DFT results

YSeH [No. 187]
functional: HSE06
computed widest gap near the Fermi level: 2.337 eV
computed gap between filled and empty levels: 2.337 eV

stishovite (SiO<sub>2</sub>), neutral vacant O site, 24-site supercell
functional: HSE06+D4
computed widest gap near the Fermi level: 4.973 eV
computed gap between filled and empty levels: 4.973 eV
observed: undoped SiO2 (P42/mnm): optical gap 8.75 eV (single crystal, 290 K, optical absorption threshold)

MnBi2Se4 [P-1], neutral Bi-on-Mn antisite (site 1 of 2), 28-atom cell
functional: PBE
remark: not the ground state; doubtful: the moment doesn't fit the electron count, so bands are partly filled on this k-mesh
computed widest gap near the Fermi level: 0.240 eV
computed gap between filled and empty levels: 0.000 eV

Al<sub>9</sub>Ga<sub>3</sub>O<sub>16</sub>N<sub>2</sub> [No. 1], dopants close together
functional: r2SCANh+D4
computed widest gap near the Fermi level: 2.462 eV
computed gap between filled and empty levels: 1.812 eV
net spin moment of the cell: 2 μB
largest spin moment on one atom: 0.678 μB